[HSE06@PBE] Ta2O5 in C2/m: theoretical smallest direct gap = 4.568 eV [experiment: Ta2O5 (Amm2): band gap = 4.0 eV (powder, diffuse reflectance)]
[HSEsol] rock-salt RbCl in Fm-3m: theoretical smallest direct gap = 6.022 eV [experiment: band gap = 8.3 eV]
[DFT-PBEsol] BaMg2Bi2 in P-3m1, No. 164: theoretical smallest direct gap = 0.577 eV
[HSE06@PBE] In6Se5S in Cm: theoretical smallest direct gap = 0.972 eV